First-principles data

According to GGA-PBEsol, Ga₂Ni₄La₃ (space group No. 12) (biaxially strained by +1.6% in the (100) plane) has a cell volume per atom of 19.1 A^3/atom. Experiment gives unstrained Ga2Ni4La3 (C2/m) a volume of 19.89 Å³/atom (diffraction).

At the rigid-ion Morse (force field) level, spinel CoFe2O4 (space group Fd-3m) (at 3 GPa) shows a cell volume per atom of 10.1 A^3/atom.

According to HSE, arsenopyrite-type FeAsSe has a cell volume per atom of 15.4 A^3/atom.

At the HSE level, HfTi2Zn2Al2 (space group C2/m) shows a cell volume per atom of 16.5 A^3/atom.

According to AM05, CaO₆Br₂ (space group No. 15) has a cell volume per atom of 14.6 A^3/atom.

At the GGA-PBEsol level, Ga₆InAs₃Sb₄ (space group No. 160) shows a cell volume per atom of 26.9 A^3/atom.

At the LDA level, NbTiO₄ (space group No. 119) (remark: doubtful) shows a cell volume per atom of 11.8 A^3/atom.

At the PET-MAD-S 1.6+D3(BJ) (machine-learned potential) level, Y₂MgSe₄ (space group No. 40) shows a cell volume per atom of 31.9 A^3/atom.

According to LDA, ZnMg₂HgTe₄ (space group No. 25) has a cell volume per atom of 31.9 A^3/atom.

At the GGA-PBEsol level, In₂AgNi₂ (space group No. 156) shows a cell volume per atom of 16.6 A^3/atom.

At the r2SCAN+D3(BJ) level, ordered SnS₁.₂Te₀.₈ (space group No. 156) (biaxially strained by +0.8% in the (0001) plane) shows a cell volume per atom of 26.8 A^3/atom.

According to mBEEF, SrLi₂GeSe₄ (space group No. 121) has a cell volume per atom of 24.5 A^3/atom.

At the rigid-ion Morse (force field) level, zinc orthosilicate-V shows a cell volume per atom of 9.6 A^3/atom. When it is measured, the volume is 9.90 Å³/atom (diffraction).

At the PET-MAD-S 1.6+D3(BJ) (machine-learned potential) level, LaAlTeSe (space group Pm) (-1.5% uniaxial strain along [010]) shows a cell volume per atom of 27.2 A^3/atom.

At the MS-PBEl level, TaSr₆O₈ (space group No. 225) shows a cell volume per atom of 18.2 A^3/atom.

At the SevenNet-0 (machine-learned potential) level, NiZr₂S₄ (space group No. 8) (-4.5% [010] uniaxial strain) shows a cell volume per atom of 19.2 A^3/atom.